First-principles data

Compound & Space group & Case & expt. & Theory & Cell volume per atom [A^3/atom] \\
\hline
Li13Zn5Si2 & R3m & - & - & DFT (PBE) & 15.0 \\
Li5Zn2P3 & Imm2 & - & - & LAK & 14.9 \\
Sc4Hf3Os9 & Pm-3m & - & - & r2SCAN meta-GGA & 16.3 \\
RbV2Te2 & P4/mmm & - & - & r2SCAN+rVV10 & 27.3 \\
CsScCl3 & P6_3/mmc & - & volume = 28.28 Å³/atom (diffraction) & r2SCAN+rVV10 & 27.8 \\
Li3Ni4O7 & R3 & - & - & r2SCAN meta-GGA & 8.4 \\
Cs3CdBr5 & I4/mcm & - & volume = 40.29 Å³/atom (diffraction) & DFT (PBE) & 43.8 \\
ScPtSn & P-62m & - & ScPtSn (P-62c): volume = 19.13 Å³/atom (diffraction) & r2SCAN meta-GGA & 19.5 \\
MnNb2TeS3 & Cc & - & - & r2SCAN+rVV10 & 19.5 \\
RbB3O5 & C2/c & - & RbB3O5 (P212121): volume = 12.39 Å³/atom (diffraction) & r2SCAN+rVV10 & 10.6 \\
BeBO2F & P2_1 & - & - & DFT (PBE) & 8.9 \\
ScBe5 & P6/mmm & - & - & r2SCAN meta-GGA & 10.4 \\
Cs2CuAuCl6 & I4/mmm & - & - & r2SCAN+rVV10 & 27.0 \\
LaMoN3 & P4mm & - & - & r2SCAN+D4 & 13.5 \\
CuGaSi2As4 & I-42m & - & - & r2SCAN+rVV10 & 20.8 \\
MoPt2Zn & Pmma & no spin & - & r2SCAN meta-GGA & 14.7 \\
Nb3Ir2Si3 & Cmcm & no spin & - & DFT (PBE) & 15.3 \\
Y2HfWO8 & I-4 & - & - & r2SCAN meta-GGA & 12.4 \\
CdNiO3 & R-3 & - & - & r2SCAN meta-GGA & 10.9 \\
TlAgF4 & I41/amd & - & - & r2SCAN meta-GGA & 14.0 \\
AlAsO3 & Pnma & - & - & r2SCAN+D4 & 9.8 \\
CuMoF4 & I41md & - & - & r2SCAN+U & 13.7 \\
KMnTe2 & I-4m2 & - & - & HSE06 hybrid DFT & 34.8 \\
MnOF3 & P4_2/mnm & - & - & r2SCAN+rVV10 & 11.3 \\